DFT results

| Compound | Space group | Case | Method | Remark | Result | lab value |
|---|---|---|---|---|---|---|
| CaRu2Ga3 | Cmcm | (1 1 0) surface, 6.0 Å thick | DFT (PBEsol) | - | calculated bandgap energy 0.0 eV | - |
| In2SbSe | P4/mmm | (1 1 0) surface, 8.9 Å thick | r2SCAN+D4+SOC | doubtful | vacuum work function 4.3 eV | - |
| dihafnium silicide | I4/mcm | (1 0 0) surface, 9.8 Å thick | DFT (PBEsol) | - | vacuum work function 3.1 eV | - |
| c-diindium trioxide | - | chromium at the indium position (site 1 of 2), 1/16 substitution | hybrid DFT (HSE06) | - | calculated electronic gap between occupied and empty levels 2.348 eV; total magnetization of the cell 3 Bohr magnetons; largest single-site spin moment (m_max) 2.909 Bohr magnetons | - |
| Mg5Rh6Bi | Cmmm | (010) surface, 6.6 Å film | HISS | - | N(E) within ~0.2 eV of EF 0.362 states/eV per atom | - |
| Sc2Se | Pnma | (1 0 0) surface, 7.2 Å thick | vdW-DF3-opt1 | - | N(E) within ~0.2 eV of EF 1.171 states/eV per atom | - |
| Lu2Rh5B4 | Fmmm | - | DFT (PBEsol) | - | E_f -0.7 eV atom⁻¹ | - |
| VAu | P21/m | (010) surface, 8.2 Å film | hybrid DFT (HSE06) | - | N(E) within ~0.2 eV of EF 0.469 states/eV per atom | - |
| Ag3ZnIn3 | P63/mmc | (0001) surface, 8.9 Å thick | DFT (PBEsol) | - | vacuum work function 4.2 eV | - |
| In7P4As3 | P1 | Si substituting for P (site 4 of 4), 1 in 8 | hybrid DFT (HSE06) | - | calculated largest spacing between adjacent energy levels near the Fermi level 0.734 eV; calculated electronic gap between occupied and empty levels 0.000 eV | - |
| 1T-tantalum(IV) telluride | P-3m1 | nanosheet, number of layers: 1 | HSE06+D3(BJ) | - | N(E) within ~0.2 eV of EF 0.605 states/eV per atom | - |
| Ti6WAl5 | Cmmm | - | EAM (force field) | doubtful: it relaxed to a cell whose proportions differ from the given one's by over 8% | lowest ω_opt(Γ) (< 0 if imaginary) 89.56 cm⁻¹ | - |
| TiPtSTe3 | P3m1 | neutral sulfur vacancy, pure-element reservoirs, 24-atom supercell | rVV10 | - | formation energy E_f 2.6 eV | - |
| IrRh4 | I4/m | (110) surface, 12.7 Å film | DFT (r2SCAN) | - | surface formation energy 2.8 J/m^2 | - |
| Nb2CSi | P63/mmc | - | DFT (r2SCAN) | - | N(E) within ~0.2 eV of EF 0.326 states/eV per atom | - |
| MgYSc | P4/nmm | (1 0 0) surface, 8.4 Å thick | DFT (r2SCAN) | - | average nearest-neighbor distance 3.179 angstrom; geometric slab thickness excluding atomic radii 6.899 angstrom; shortest interatomic distance 3.045 angstrom | - |
| IrCo3Ni2 | P3m1 | (11-20) surface, 7.7 Å thick | DFT (r2SCAN) | doubtful: it includes the strain energy of another functional's geometry | surface formation energy 2.4 J/m^2 | - |
| Mg2TaN3 | C2/c | - | SevenNet-0 (machine-learned potential) | - | E_f -1.2 eV atom⁻¹ | - |
| Ba4Pd4Li3AgZn4 | R3m | - | PET-OMat-S (machine-learned potential) | - | atomic volume 25 Å^3/atom | - |
| IrRhZnAl | P-43m | - | DFT (r2SCAN) | - | N(E) within ~0.4 eV of EF 0.274 states/eV per atom; Hill-averaged shear modulus GH 117.0 GPa; E_Hill 299.0 GPa; C11 357.5 GPa; C12 157.4 GPa; C44 129.9 GPa | - |
| Sc5Pd4Au | P4/mmm | (1 0 1) surface, 12.8 Å thick | DFT (PBEsol) | - | N(E) within ~0.2 eV of EF 0.744 states/eV per atom | - |
| Ba5Ga2Sb | Fmmm | neutral barium vacancy (site 1 of 3), supercell size: 32 atoms | DFT (PBEsol) | - | N(E) within ~0.4 eV of EF 0.946 states/eV per atom | - |
| TiNbMo6 | Amm2 | neutral titanium-on-molybdenum antisite defect (site 4 of 4), pure-element reservoirs, 32-atom supercell | DFT (r2SCAN) | - | formation energy E_f 0.0 eV | - |
| chromium antimony trisulfide | Pnma | - | DFT (r2SCAN) | - | largest single-site spin moment (m_max) 2.895 Bohr magnetons | ordered moment 2.37 μB (for Cr, neutron powder diffraction) |